{"formula": "Cu2Te2S", "sg": "C2/m", "case": "+1.5% biaxial strain in the (001) plane", "xc": "r2SCAN", "lowest optical phonon at the zone centre (negative if imaginary) [cm⁻¹]": 42.66}
{"formula": "ScSnIO6", "sg": "P312", "xc": "r2SCAN", "lowest optical phonon at the zone centre (negative if imaginary) [cm⁻¹]": 47.41, "mean electronic relative permittivity": 4.952, "long-wavelength refractive index (mean over directions)": 2.225}
{"formula": "K2NbSbO6", "sg": "Fm-3m", "xc": "PET-OMAD-S (machine-learned potential)", "lowest optical phonon at the zone centre (negative if imaginary) [cm⁻¹]": 137.4, "mean lattice thermal conductivity at 300 K [W/(m K)]": 17.06, "mean lattice thermal conductivity at 300 K with a single isotope of each element [W/(m K)]": 17.21}
{"formula": "ceria (CeO2)", "case": "+1.5% biaxial strain in the (111) plane", "xc": "PBEsol", "lowest optical phonon at the zone centre (negative if imaginary) [cm⁻¹]": 263.4, "mean lattice thermal conductivity at 300 K [W/(m K)]": 13.05, "lattice thermal conductivity across the c axis at 300 K [W/(m K)]": 12.45, "lattice thermal conductivity along the c axis at 300 K [W/(m K)]": 14.25, "mean lattice thermal conductivity at 300 K with a single isotope of each element [W/(m K)]": 13.07, "observed": "unstrained CeO2 (Fm-3m): thermal conductivity 10.8 W/(m K) (300 K), thermal conductivity 12 W/(m K) (ceramic, 300 K), thermal conductivity 11.5 W/(m K) (ceramic, 310.9 K, bulk density 6.20 g/cm3)"}
{"formula": "NaTlZnS2", "sg": "C2/m", "xc": "PET-OMAD-S+D3(BJ) (machine-learned potential)", "lowest optical phonon at the zone centre (negative if imaginary) [cm⁻¹]": 36.00}
{"formula": "Al4NP2Sb", "sg": "P3m1", "xc": "HSE06", "lowest optical phonon at the zone centre (negative if imaginary) [cm⁻¹]": 52.95}
{"formula": "Pb2TiF8", "sg": "C2/m", "xc": "LDA", "lowest optical phonon at the zone centre (negative if imaginary) [cm⁻¹]": 64.44}
{"formula": "Zr3Ti3CoSe2", "sg": "P-62m", "xc": "PBEsol", "lowest optical phonon at the zone centre (negative if imaginary) [cm⁻¹]": 123.5, "resistivity from phonons at 300 K (in the basal plane) [μΩ cm]": 178.8, "resistivity from phonons at 300 K (along c) [μΩ cm]": 25.23, "electron-phonon coupling constant λ": 0.399, "electrons' mean free path at 300 K [nm]": 3.433}
{"formula": "BaAuAl2Ge", "sg": "I4mm", "xc": "PBEsol", "lowest optical phonon at the zone centre (negative if imaginary) [cm⁻¹]": 83.17, "resistivity from phonons at 300 K (in the basal plane) [μΩ cm]": 19.91, "resistivity from phonons at 300 K (along c) [μΩ cm]": 69.56, "electron-phonon coupling constant λ": 0.342, "electrons' mean free path at 300 K [nm]": 9.581}
{"formula": "YNiB2", "sg": "Amm2", "case": "+0.75% uniaxial strain along [100]", "xc": "HSE06", "lowest optical phonon at the zone centre (negative if imaginary) [cm⁻¹]": 142.6}
{"formula": "CaLaCdCu", "sg": "F-43m", "xc": "LDA", "lowest optical phonon at the zone centre (negative if imaginary) [cm⁻¹]": 59.03}
{"formula": "AuTlBr4", "sg": "C2/m", "case": "-2.25% biaxial strain in the (010) plane, other dimensions held", "xc": "rVV10", "lowest optical phonon at the zone centre (negative if imaginary) [cm⁻¹]": 38.11}
{"formula": "BaSi2", "sg": "P6/mmm", "xc": "SevenNet-0 (machine-learned potential)", "lowest optical phonon at the zone centre (negative if imaginary) [cm⁻¹]": -31.85}
{"formula": "ordered PbSe0.25Te0.75", "sg": "Cmmm", "xc": "r2SCAN", "lowest optical phonon at the zone centre (negative if imaginary) [cm⁻¹]": -29.20}
{"formula": "Hg2Zn4S5Se", "sg": "R3m", "xc": "r2SCAN", "lowest optical phonon at the zone centre (negative if imaginary) [cm⁻¹]": 20.69}
{"formula": "Mg2SiGe2", "sg": "Cm", "xc": "PBEsol", "lowest optical phonon at the zone centre (negative if imaginary) [cm⁻¹]": 60.91}
{"formula": "ordered ZrCuGe0.5Si0.5Sb", "sg": "P-4m2", "xc": "PET-MAD-S 1.6 (machine-learned potential)", "lowest optical phonon at the zone centre (negative if imaginary) [cm⁻¹]": 72.77}
{"formula": "LaZnGa", "sg": "P4/nmm", "xc": "PET-OMAD-S (machine-learned potential)", "lowest optical phonon at the zone centre (negative if imaginary) [cm⁻¹]": 66.81}
{"formula": "Ruddlesden-Popper Ba2SnO4", "sg": "I4/mmm", "case": "+4.5% shear strain between [001] and [100]", "xc": "PBEsol", "lowest optical phonon at the zone centre (negative if imaginary) [cm⁻¹]": 86.31}
{"formula": "KInS2", "sg": "R-3m", "xc": "SOGGA", "lowest optical phonon at the zone centre (negative if imaginary) [cm⁻¹]": 97.56}
{"formula": "CdZn2Se3", "sg": "Imm2", "case": "at 4 GPa", "xc": "r2SCAN", "lowest optical phonon at the zone centre (negative if imaginary) [cm⁻¹]": 44.90, "mean electronic relative permittivity": 6.425, "long-wavelength refractive index (mean over directions)": 2.535}
{"formula": "Hf2VS3Te3", "sg": "P3m1", "case": "on the lattice of Hf2NbS3Te3", "xc": "rVV10", "lowest optical phonon at the zone centre (negative if imaginary) [cm⁻¹]": 16.60}
{"formula": "ordered ZnS0.5Te0.5", "sg": "P3m1", "case": "-2.4% biaxial strain in the (11-20) plane", "xc": "HSE06", "lowest optical phonon at the zone centre (negative if imaginary) [cm⁻¹]": 28.67}
{"formula": "BaSrPd2Al4", "sg": "Amm2", "xc": "PET-OMAD-S (machine-learned potential)", "lowest optical phonon at the zone centre (negative if imaginary) [cm⁻¹]": 62.52}
{"formula": "Mg2Hg4Se5Te", "sg": "P3m1", "xc": "PBEsol", "lowest optical phonon at the zone centre (negative if imaginary) [cm⁻¹]": 15.04}
{"formula": "scheelite SrWO4", "sg": "I41/a", "case": "+0.75% uniaxial strain along [110]", "xc": "r2SCAN", "lowest optical phonon at the zone centre (negative if imaginary) [cm⁻¹]": 75.68, "mean electronic relative permittivity": 3.338, "long-wavelength refractive index (mean over directions)": 1.827, "observed": "unstrained SrWO4 (I41/a): refractive index 1.8618 (at 589 nm, in the basal plane)"}
{"formula": "TaIrRhZn", "sg": "I-4m2", "case": "-0.75% uniaxial strain along [001]", "xc": "PBEsol", "lowest optical phonon at the zone centre (negative if imaginary) [cm⁻¹]": 135.4}
{"formula": "ordered Ba0.5Sr1.5MgAs2", "sg": "Cm", "case": "on the lattice of BaSr3Mg2P4", "xc": "r2SCAN", "lowest optical phonon at the zone centre (negative if imaginary) [cm⁻¹]": 68.12, "mean electronic relative permittivity": 7.697, "long-wavelength refractive index (mean over directions)": 2.774}
{"formula": "ordered SrAg3Al0.5Ga1.5", "sg": "P-6m2", "xc": "PBEsol", "lowest optical phonon at the zone centre (negative if imaginary) [cm⁻¹]": 57.16}
{"formula": "Cu2CdSnSeTe3", "sg": "Cm", "case": "-3% uniaxial strain along [010]", "xc": "r2SCAN", "lowest optical phonon at the zone centre (negative if imaginary) [cm⁻¹]": 44.07}
{"formula": "YWN3", "sg": "R3c", "case": "at 10 GPa", "xc": "PBEsol", "lowest optical phonon at the zone centre (negative if imaginary) [cm⁻¹]": 104.3, "mean electronic relative permittivity": 14.04, "long-wavelength refractive index (mean over directions)": 3.747}
{"formula": "SrSnHgO2I2", "sg": "Cm", "xc": "PBEsol", "lowest optical phonon at the zone centre (negative if imaginary) [cm⁻¹]": 38.15, "mean electronic relative permittivity": 6.291, "long-wavelength refractive index (mean over directions)": 2.508}